Calculated properties

an optimally tuned hybrid with spin-orbit coupling run on B3 BeTe, on the r2SCAN structure finished: calculated least direct gap = 4.60 eV [measured: smallest direct gap = 4.2 eV]
r²SCAN run on Na2Ga2GeS6 (space group Fdd2) finished: volume = 24 Å³/atom [measured: volume = 23.31 Å³/atom (293 K, diffraction)]
PBE0 run on Cs₅P₅Se₁₂ (space group #81) finished: calculated band gap = 3.1 eV [measured: optical gap = 2.17 eV (approximate, absorption edge)]
PBE run on cubic perovskite CsCaCl3 (space group Pm-3m) finished: lattice constant a = 5.464 Å [measured: a = 5.399 Å (cubic perovskite, 260 K, neutron powder diffraction)]
r2SCAN0 run on Si₂Th₃ (space group #127) finished: lattice constant a = 7.887 Å, lattice constant c = 4.139 Å [measured: a = 7.841, c = 4.166 Å (tetragonal)]
PBE0 run on orthorhombic O₃PrSc (remark: 4f levels left out) finished: calculated band gap = 6.9 eV [measured: band gap = 4.74 eV]
PBE0 run on InN finished: elastic constant C33 = 239 GPa, elastic constant C44 = 55.7 GPa, elastic constant C66 = 62.2 GPa [measured: InN (P63mc): C33 = 265 GPa (film, grazing-incidence inelastic x-ray scattering), C44 = 55 GPa (film, grazing-incidence inelastic x-ray scattering), C66 = 58 GPa (film, grazing-incidence inelastic x-ray scattering)]
BEEF-vdW run on AlFe (space group #221) finished: formation energy = -0.3 eV/atom [measured: formation enthalpy = -50 kJ/mol, or -0.26 eV/atom (B2)]
r²SCAN run on CdEuGeS₄ (space group #40) finished: volume = 24 Å³/atom
PBE run on rock-salt CrN (space group Fm-3m) finished: formation energy = -0.5 eV/atom [measured: formation enthalpy = -123.5 kJ/mol (fcc, 298 K)]
r2SCAN+rVV10 with independent particles and HSE06's gap run on alpha-SSn, on the r2SCAN+rVV10 structure (remark: at long wavelengths) finished: refractive index = 3.49, birefringence = 0.199 [measured: SSn (Pnma): refractive index = 3.6 (single crystal, doped, infrared reflectivity)]
BLYP run on T′-phase CuNd₂O₄ (remark: the same as without the splitting, since it is a metal in BLYP) finished: highest phonon at Γ with LO-TO splitting = 481 cm⁻¹
optB88-vdW run on huntite-type B₄Fe₃GdO₁₂ finished: volume = 10 Å³/atom [measured: volume = 9.87 Å³/atom (297 K, diffraction)]
PBE run on cubic Laves phase LaPt₂ finished: lattice constant a = 7.863 Å [measured: a = 7.781 Å (diffraction)]
rev-vdW-DF2 run on SrMgSnSe4 (space group Fdd2) finished: calculated least direct gap = 1.71 eV
vdW-DF3-opt2 run on half-Heusler CoSbTi finished: spin moment of Ti = 0.00 μB, spin moment of Co = 0.00 μB
SCAN run on hcp Tl finished: longitudinal speed of sound = 1.87 km/s, transverse speed of sound = 0.664 km/s, Debye temperature = 69.4 K [measured: longitudinal speed of sound = 1630 m/s (hcp), transverse speed of sound = 480 m/s, Debye temperature = 90 K]
BLYP run on beta-CSi finished: isotropic shear modulus = 189 GPa, isotropic Young's modulus = 430 GPa, isotropic Poisson's ratio = 0.138, elastic constant C11 = 378 GPa, elastic constant C12 = 108 GPa, elastic constant C13 = 108 GPa [measured: shear modulus = 192 GPa (zinc blende (3C, beta), quoted earlier experiment), Young's modulus = 400 GPa (β, ceramic), Poisson's ratio = 0.14 (3C (β)), C11 = 390 GPa (cubic), C12 = 142 GPa (zinc blende (3C, beta), quoted earlier experiment)]
MS2 run on C15 LaRu2 (space group Fd-3m) finished: lattice constant a = 7.624 Å [measured: a = 7.702 Å (experimental value quoted from Compton and Matthias)]
AM05 run on Cs3Bi2I6Cl3 (space group P-3m1) finished: lattice constant a = 8.334 Å, lattice constant c = 10.258 Å [measured: a = 8.244, c = 10.034 Å (trigonal layered <111> halide perovskite, 300 K, synchrotron powder XRD refinement)]
PBE+D3 run on BaO₈SeV₂ (space group #62) finished: formation energy = -2.2 eV/atom
revPBE run on chalcopyrite P₂SnZn (remark: of the electrons alone, at long wavelengths) finished: refractive index = 3.52, birefringence = 0.0124
PBE0 run on β-BFe (space group #62) finished: elastic constant C33 = 311 GPa, elastic constant C44 = 137 GPa, elastic constant C66 = 146 GPa
PBE run on γ-BrCu (remark: without LO-TO splitting) finished: highest zone-center phonon = 118 cm-1 [measured: highest zone-centre phonon = 138 cm⁻¹ (single crystal, 80 K, Raman)]
optB88-vdW run on B₆Eu (space group #221) finished: volume = 10 Å³/atom [measured: volume = 10.51 Å³/atom (diffraction)]
HSE06+D3 run on Be (space group #194) (remark: without LO-TO splitting) finished: highest zone-center phonon = 770 cm-1
HSE06+D3 run on tetragonal rutile O₂Sn (remark: of the electrons alone, at long wavelengths) finished: refractive index = 1.96, birefringence = 0.0923 [measured: refractive index = 1.997 (at 589 nm), size of the birefringence = 0.098 (cassiterite, at 589 nm)]
PBEsol run on zircon (O₄SiZr) finished: bulk modulus = 220 GPa [measured: bulk modulus = 223.9 GPa (zircon, 298 K, adiabatic)]
r2SCANh run on chalcostibite CuS₂Sb (remark: the highest polar mode's) finished: TO phonon at Γ = 350 cm⁻¹
optB86b-vdW run on Lu (space group P63/mmc) finished: elastic constant C33 = 102 GPa, elastic constant C44 = 33.0 GPa, elastic constant C66 = 34.1 GPa [measured: C33 = 80.86 GPa (hcp, single crystal, 300 K, adiabatic), C44 = 26.8 GPa (295 K, measured values compiled by Hearmon), C66 = 29.12 GPa (hcp, single crystal, 77.2 K)]
r²SCAN run on Na₂O₁₂Se₄Zn₃ (space group #15) finished: formation energy = -1.3 eV/atom
r²SCAN run on Bi₁₂GeO₂₀ (space group #197), on the r2SCAN+rVV10 structure (remark: of the electrons alone, at long wavelengths) finished: refractive index = 2.41, birefringence = 0.000 [measured: refractive index = 2.55]